Simulation summary

GW (G0W0@PBE) gives BN (P-6m2) a computed band gap of 5.99 eV. In the lab, BN (P-6m2) shows an optical gap of 6.04 eV (deep-UV cryogenic micro-photoluminescence of the exciton).
r²SCAN gives MoPt2-type VNi2 (uniaxially strained by +2% along [100], zero transverse strain) a density of states within about 0.2 eV of the Fermi level of 0.873 states/eV per atom, a mean Fermi velocity of 3.387 10⁵ m/s, an energy relative to the unstrained cell of 4.816 meV/atom and a uniaxial stress, positive in tension of 6.514 GPa.
GGA-PBE gives rhombohedral LaIn3B4O12 (R32) a mean electron effective mass of 0.55 electron masses.
PET-OMAD-S (machine-learned potential) predicts that cubic SrPb3 (Pm-3m) (+1% equibiaxial strain in (111)) has a volume of 30.6 Å³ per atom. Experimentally, unstrained SrPb3 (P4/mmm) has a volume of 30.84 Å³/atom (diffraction).
GGA-PBEsol predicts that orthorhombic LiFe2ZnAs2 (Pmma) has a longest distance from As to its first shell of neighbours of 2.776 Å.
r²SCAN gives tetragonal K2FeV2O7 (P-42_1m) a net magnetic moment of 0.33 μB per atom.
SevenNet-l3i5 (machine-learned potential) gives monoclinic AlInGa2O6 (Cm) a lowest optical phonon at the zone centre (negative if imaginary) of 88.04 cm⁻¹.
MACE-MPA-0 (machine-learned potential) gives tetragonal Ti2CuAl (P4/mmm) a volume of 15.1 Å³ per atom.
GGA-PBEsol predicts that trigonal TiSiC2 (P3m1) (+0.8% equibiaxial strain in (11-20)) has a strain normal to the (11-20) plane of -0.595 %.
HSE06@PBE predicts that monoclinic CdBiS2Br (C2/m) has a computed band gap of 2.56 eV.
DFT-LDA gives tetragonal titanium dioxide (P4_2/mnm) (in the unit cell of GeO2) a computed band gap of 1.97 eV. In experiments on unstrained TiO2 (rutile, P42/mnm), the band gap is 3.0 eV.
GGA-PBE gives AgCuBr2 (R3m) (+2.25% uniaxial strain along [0001], other dimensions held) a hole mass (harmonic mean over directions) of 0.518 m_e, an energy relative to the unstrained cell of 2.308 meV/atom and a uniaxial stress, positive in tension of 1.288 GPa.
rigid-ion Morse (force field) gives rhombohedral NiZrO3 (R-3) a lowest optical phonon at the zone centre (negative if imaginary) of 152.4 cm⁻¹.
GGA-PBEsol gives tetragonal hafnium silicate (I4_1/amd) (remark: doubtful) a mean electron effective mass of 4.37 electron masses.
DFT-LDA gives trigonal In2GaAlN4 (P3m1) (-0.5% equibiaxial strain in (0001)) a computed smallest direct gap of 0.498 eV.
GGA-PBE predicts that tetragonal HfNbC2 (P4/mmm) (-0.8% equibiaxial strain in (100)) has a lattice constant c of 4.516 Å, a density of 10.47 g/cm³, a mean distance to the nearest neighbour of 2.258 Å, a shortest distance from C to its first shell of neighbours of 2.258 Å, a longest distance from C to its first shell of neighbours of 2.278 Å and a strain normal to the (100) plane of 0.446 %.
PET-OMat-S (machine-learned potential) predicts that rhombohedral BeCd3Hg3S7 (R3m) has a lowest optical phonon at the zone centre (negative if imaginary) of 17.73 cm⁻¹.
GGA-PBE gives orthorhombic TiSi2O6 (C222) a formation energy of -2.76 eV per atom.
GGA-PBE gives TiTaO4 (I-4m2) (+1% uniaxial strain along [100]) a volume of 12.7 Å³ per atom.
GGA-PBE predicts that trigonal ScCu2InO4 (P-3m1) has a bulk modulus of 128 GPa.
GGA-PBE predicts that orthorhombic CdMg3STe3 (Pmm2) has a density of 3.947 g/cm³, a mean distance to the nearest neighbour of 2.663 Å, a lattice constant a of 4.478 Å, a lattice constant b of 9.004 Å, a lattice constant c of 6.263 Å and a mean distance from the Mg site to its 4 nearest neighbours of 2.714 Å.
r²SCAN predicts that defect chalcopyrite zinc indium telluride has a volume of 34.3 Å³ per atom.
GGA-PBEsol predicts that tetragonal InGaS3 (I4/mcm) has a density of 4.724 g/cm³, a mean distance to the nearest neighbour of 2.444 Å, a lattice constant a of 6.581 Å, a lattice constant c of 9.114 Å and a mean distance from the S site to its first shell of neighbours of 2.540 Å.
GGA-PBEsol predicts that Be3B2O6 (P42/mnm) (-3% uniaxial strain along [100], other dimensions held) has a computed smallest direct gap of 7.889 eV.